According to PBE, Ba3NiO9Sb2 in P6_3mc (remark: in its own antiferromagnetic order) has a magnetic moment of 0.00 μB/atom.

At the PBEsol-1/2 level, Ag2NbP2S8 in Pnma (based on the r2SCAN crystal structure) shows a computed band gap of 2.09 eV.

At the revPBE level, CrO6Sc3 in R-3 (remark: in its own antiferromagnetic order) shows a magnetic moment of 0.00 μB/atom.

When Cl2Cu3H6MgO6 (P-3m1) is measured, the volume is 10.88 Å³/atom (293 K, diffraction). According to B3LYP, haydeeite (Cl2Cu3H6MgO6) has a volume of 11.4 Å³/atom.

In experiments on MgO3Ti (R-3), the band gap is 3.7 eV (298 K). According to HSE06, ilmenite MgO3Ti has a computed band gap of 5.38 eV.

According to r2SCANh, Tl2Te in C2/c has a computed band gap of 1.20 eV.

Experiment gives Ni3Ti (P63/mmc) a formation enthalpy of -138.8 kJ/mol (298 K). According to RPBE, η-Ni3Ti has a formation energy of -0.47 eV/atom.

According to r2SCAN+D3, MnGeAs2 in I-42d has a volume of 23.0 Å³/atom.

At the r2SCAN level, C15 ZrCr2 in Fd-3m shows a cohesive energy of 4.09 eV per atom.

As measured, Ag6Mo10O33 (P-1) has a volume of 13.71 Å³/atom (diffraction). According to PBEsol, Ag6Mo10O33 in P-1 (remark: it relaxed far from the starting structure) has a volume of 13.7 Å³/atom.

Measurements on HfO3Pb (Pbam) find a band gap of 3.4 eV (perovskite, optical measurement). According to HSE06, antiferroelectric orthorhombic HfO3Pb has a computed band gap of 3.91 eV.

At the G0W0 from HSE06 level, Bi2CdS4 in C2/m (r2SCAN+rVV10 optimized structure) shows a computed band gap of 2.13 eV.

According to RPA, L12-ordered IrMn3 (based on the r2SCAN crystal structure) (remark: from α-Mn) has a formation energy of -0.35 eV/atom.

In experiments on Cu4O3 (I41/amd), the band gap is 1.34 eV (film, UV-visible transmission). According to HISS, paramelaconite (Cu4O3) (based on the r2SCAN crystal structure) has a computed band gap of 3.40 eV.

As measured, CdIn2Te4 (I-4) has a volume of 34.10 Å³/atom (diffraction). At the LDA level, defect chalcopyrite CdIn2Te4 in I-4 shows a volume of 33.2 Å³/atom.

Measurements on Ho (P63/mmc) find a = 3.58, c = 5.627 Å (hcp, 298 K). According to OFR2, hcp Ho in P6_3/mmc has a lattice constant a of 3.572 Å and a lattice constant c of 5.533 Å.